First-principles data

Crystal  Symmetry  System  Method  Remark  Result  lab value
CsCaLaCl6  P312, no. 149  -  r²SCAN+SOC  -  E_f -2.65 eV per atom  -
SrCu2O3  Cmmm  at 5 GPa  HSE06  -  mean density of states in a window of roughly ±0.4 eV centred on E_F 0.230 states/eV per atom  -
CsAcSeTe  R3m, no. 160  -0.8% uniaxial strain along [0001]  r²SCAN+D3(BJ)-ATM  -  atomic volume 41.9 Å3/atom  -
BaSrO4  Cmmm  -  HLE17  -  theoretical energy band gap 3.89 eV  -
Ni8Ga  I4/mmm, no. 139  -  r2SCAN  without LO-TO splitting  ω_max(Γ) 273 cm⁻¹  -
CuBiZrS4  Imma  at 1 GPa  HSE06  -  theoretical energy band gap 0.93 eV  -
La3Te2S  P-3m1, no. 164  at 6 GPa  HISS  -  atomic volume 28.5 Å3/atom  -
MgPdCuSi  F-43m, no. 216  -  HSEsol  -  mean density of states in a window of roughly ±0.2 eV centred on E_F 0.212 states/eV per atom; mean Fermi velocity ⟨v_F⟩ 11.94 10⁵ m/s  -
CsLiMgTe2  I-4m2, no. 119  -  RS-DDH  -  theoretical energy band gap 3.68 eV  -
MoSi2-type Ti2Pd  I4/mmm  -  r²SCAN+SOC  -  E_f -0.47 eV per atom  -
Hf6NiGe2  P-62m, no. 189  +1% uniaxial strain along [0001], other dimensions held  PBEsol  -  lowest zone-center optical phonon frequency (negative if imaginary) 97.42 cm⁻¹  -
FePb2  I4/mcm, no. 140  -  TM  -  mean density of states in a window of roughly ±0.2 eV centred on E_F 0.627 states/eV per atom; spin polarization ratio near the Fermi energy -23.88 %; maximum local spin moment 2.479 Bohr magnetons  -
Zn3CdS4  P6_3mc, no. 186  -  HSE06  doubtful: it includes the strain energy of another functional's geometry  ΔH_mix relative to CdS (P63mc) and ZnS (P63mc) 9.693 meV atom⁻¹  -
Ti3S3Se2Te  R3  on the lattice of Hf3S3Se2Te  PBEsol+DMFT  -  theoretical energy band gap 0.00 eV  -
Ba2AuSi  R3m  -  PBEsol  doubtful: two programs disagree under PBEsol  direction-averaged ρλ 25.91 10⁻¹⁶ Ω m²; ab-plane ρ × λ 21.86 10⁻¹⁶ Ω m²  -
ZrRhNiZn  F-43m, no. 216  -  r2SCAN  -  volumetric mass density 8.966 g/cm3; average nearest-neighbor distance ⟨d_NN⟩ 2.675 Å; lattice parameter a 6.177 Å; mean distance between the zinc site and the 8 closest atoms 2.675 Å  -
V4ZnAlC2  P-6m2, no. 187  on the lattice of V4AuAlC2  r2SCAN  -  ρ(300 K) 52.0 micro-ohm cm  -
HgZn3S3Te  R3m, no. 160  -  PET-MAD-S 1.6+D3(BJ) (machine-learned potential)  -  elastic tensor component C44 18.87 GPa; Voigt-Reuss-Hill Poisson ratio ν_VRH 0.342; longitudinal sound velocity v_l (polycrystalline) 4.025 km/s; transverse sound velocity v_t of the polycrystalline aggregate 1.974 km/s; Θ_D (elastic) 233.6 K  -
HfTiN2O  I4mm, no. 107  -0.8% biaxial strain in the (110) plane  BLYP+U  -  lowest zone-center optical phonon frequency (negative if imaginary) 172.3 cm⁻¹; mean clamped-ion dielectric constant 6.526; directionally averaged long-wavelength refractive index 2.555  -
ZrRhNiCu  Pmmm, no. 47  +3% uniaxial strain along [001]  r2SCAN  -  mean density of states in a window of roughly ±0.2 eV centred on E_F 0.212 states/eV per atom; mean Fermi velocity ⟨v_F⟩ 3.724 10⁵ m/s; strain energy per atom 6.600 meV atom⁻¹; uniaxial stress (+ tensile, − compressive) 5.281 GPa  -
In2Al3N5  R3m  at 5 GPa  MGGAC  -  theoretical direct band gap 1.633 eV  -
In4GaAs5  Imm2, no. 44  -1% uniaxial strain along [100]  PBEsol  without LO-TO splitting  ω_max(Γ) 244 cm⁻¹  unstrained In0.8Ga0.2As (alloy, F-43m): highest zone-centre phonon = 250 cm⁻¹ (far-infrared reflectivity)
ZrAs2O6F2  P-3m1, no. 164  on the lattice of ZrP2O6F2  M06  -  theoretical direct band gap 7.073 eV  -
Zr2Pb2CGe3  Pmm2, no. 25  -  PBEsol  -  E_f 0.46 eV per atom  -
Mg2Si2PSbAs2  C2  -  AM05  doubtful  mean clamped-ion dielectric constant 10.77; directionally averaged long-wavelength refractive index 3.281  -
HfTi2IrAu2Al3  Amm2, no. 38  -  SevenNet-0 (machine-learned potential)  -  Hill-averaged shear modulus G_H 12.74 GPa; Young's modulus (Voigt–Reuss–Hill average) 36.99 GPa; Voigt-Reuss-Hill Poisson ratio ν_VRH 0.452; longitudinal sound velocity v_l (polycrystalline) 3.829 km/s; transverse sound velocity v_t of the polycrystalline aggregate 1.131 km/s; Θ_D (elastic) 148.0 K  -
MgMoCu2  P4/mmm  -  HSE06  -  mean density of states in a window of roughly ±0.2 eV centred on E_F 0.319 states/eV per atom; mean Fermi velocity ⟨v_F⟩ 8.054 10⁵ m/s  -
LiCl  P63mc  -  PBEsol  -  theoretical energy band gap 5.84 eV  LiCl (rock salt, Fm-3m): band gap = 9.4 eV (mostly low-temperature values)
BeZnGe2As4  I-4, no. 82  +6.75% shear strain between [100] and [001]  PBEsol  -  strain energy per atom 17.39 meV atom⁻¹; tangential stress 3.946 GPa  -
SnPb3Cl4I4  P1, no. 1  -  rVV10  doubtful: it relaxed to a cell whose proportions differ from the given one's by over 8%  E_f -1.13 eV per atom  -
Cs2AgAuTe2  P-6m2, no. 187  +0.5% uniaxial strain along [0001]  PET-OMat-S+D3(BJ) (machine-learned potential)  -  lowest zone-center optical phonon frequency (negative if imaginary) 31.24 cm⁻¹  -
La2Ir2Au  Immm, no. 71  -  TM  doubtful: it includes the strain energy of another functional's geometry  E_f -0.56 eV per atom  -